At the PET-OMat-S (machine-learned potential) level, Ge4C (R3m) (+1% biaxial strain in the (0001) plane) shows a cell volume per atom of 19.3 Å³/atom.

According to rVV10, Sc2S2Se (R-3m) has a cell volume per atom of 22.8 Å³/atom.

At the PBEsol level, BaAgZn2 (Fm-3m) (remark: without LO-TO splitting) shows a highest optical phonon frequency at Γ of 145 cm⁻¹.

According to rVV10, triclinic TiSe2Cl2 (P-1, triclinic) has a min. optical phonon freq. at Γ (imag. as negative) of 64.03 cm⁻¹.

According to PBEsol, orthorhombic RbLiF2 (Cmcm, orthorhombic) (remark: doubtful) has a harmonic mean of the directional hole effective masses of 3.333 m_e.

According to PBEsol, tetragonal HfTa2Cu (P4/mmm, tetragonal) has a cell volume per atom of 17.0 Å³/atom.

At the PBEsol level, La3FeRu2Co6 (C2/m) (remark: doubtful: it relaxed to a cell whose proportions differ from the given one's by over 8%) shows a net magnetic moment μ of 0.64 μB per atom.

At the HSE06 level, Ca2Rh2Mg (Immm) shows a min. optical phonon freq. at Γ (imag. as negative) of 88.40 cm⁻¹.

At the HSE06 level, La2CuAl (Pmm2) (remark: doubtful: it includes the strain energy of another functional's geometry) shows an E_f of -0.24 eV per atom.

At the PET-OMat-S (machine-learned potential) level, orthorhombic Sc2AgZn (Cmcm, orthorhombic) shows a cell volume per atom of 19.6 Å³/atom.

According to LDA, hexagonal TiAg2 (P6/mmm, hexagonal) has a bulk modulus of 147 GPa.

At the Hartree-Fock+SOC level, orthorhombic KRb3Sr4Bi2As2 (Imm2, orthorhombic) shows a ΔH_mix relative to KRb3Sr4Bi4 (I4mm) and KRb3Sr4As4 (I4mm) of 7.892 meV atom⁻¹.

According to rSCAN, NiRu2Al3 (P-3m1) (remark: doubtful: it includes the strain energy of another functional's geometry) has an E_f of -0.76 eV per atom.

According to TM, tetragonal NbCoIrSi2 (I-4m2, tetragonal) has a cell volume per atom of 13.7 Å³/atom.

According to HSE06, monoclinic NaLa2TlTe4 (P2/m, monoclinic) has a calculated bandgap of 1.55 eV.

According to optB88-vdW, Ta2Nb2NiPd (P4mm) has a density of states within about 0.4 eV of the Fermi energy of 0.811 states/eV per atom.

At the PBEsol level, trigonal InAlMo2O8 (P-3m1, trigonal) (+0.5% (0001) biaxial strain) (remark: without LO-TO splitting) shows a highest optical phonon frequency at Γ of 983 cm⁻¹.

When unstrained Sb2O3 (phase not stated) is measured, the band gap is 4.2 eV. At the HSE06+D3(BJ) level, monoclinic Sb2O3 (P2_1/c, monoclinic) (-2.4% (010) biaxial strain) shows a calculated bandgap of 3.30 eV.

According to r²SCAN, tetragonal Ba3In2O6 (I4/mmm, tetragonal) (-2% (110) biaxial strain) has a calculated smallest direct gap of 1.917 eV.

According to r2SCAN+rVV10, tetragonal Au2ZnGeTe4 (I-4, tetragonal) (remark: doubtful: it includes the strain energy of another functional's geometry) has an E_f of -0.12 eV per atom.

At the r²SCAN level, K2CaSn2S4 (C2/m) (+2.4% biaxial strain in the (100) plane) (remark: without LO-TO splitting) shows a highest optical phonon frequency at Γ of 316 cm⁻¹.

When unstrained ZnS (8-layer polytype, P63mc) is measured, the volume is 19.71 Å³/atom (diffraction). According to r2SCAN+D3(BJ), 8H-ZnS (-3.6% (10-10) biaxial strain) has a cell volume per atom of 18.5 Å³/atom.

According to PBEsol, tetragonal Al3P2As (I-4m2, tetragonal) has a min. optical phonon freq. at Γ (imag. as negative) of 101.8 cm⁻¹, a mean electronic dielectric constant ε_∞ of 8.741 and an isotropically averaged refractive index n(λ → ∞) of 2.957.

At the optB88-vdW level, tetragonal HfZrRu2Sb2 (P-4m2, tetragonal) (under uniaxial strain of +1.2% in the [110] direction) shows a cell volume per atom of 21.5 Å³/atom.

According to LDA, Ni3Ga2Ge (P-3m1) has a density of states within about 0.2 eV of the Fermi energy of 0.333 states/eV per atom.

According to r2SCAN+SOC, monoclinic InZnAs2 (P2/m, monoclinic) has a cell volume per atom of 21.6 Å³/atom.

At the HSE06 level, GdGa3O6 (R3) (+2.4% uniaxial strain along [0001]) shows a cell volume per atom of 10.9 Å³/atom.

According to MS-PBEl, MAX-phase Nb2GeC has a cell volume per atom of 14.3 Å³/atom.

According to r²SCAN, tetragonal Zr2Ti4CuAgN2 (I4/mmm, tetragonal) (remark: doubtful: the cell and its end members may not have kept one structure) has a ΔH_mix relative to ZrTi2AgN (P4/mmm) and ZrTi2CuN (P4/mmm) of 4.371 meV atom⁻¹.

According to evGW0@PBEsol, tetragonal RbAlO2 (I-42d, tetragonal) has a calculated bandgap of 6.54 eV.

According to r²SCAN, tetragonal NaCuC2 (P4/mmm, tetragonal) (+1% (110) biaxial strain) has an energy relative to the unstrained structure of 2.558 meV atom⁻¹ and an average of the two in-plane principal stresses (tension taken as positive) of 2.344 GPa.

At the PBEsol level, NaCd2AlSe4 (I-4) (at 2 GPa) shows a cell volume per atom of 26.2 Å³/atom.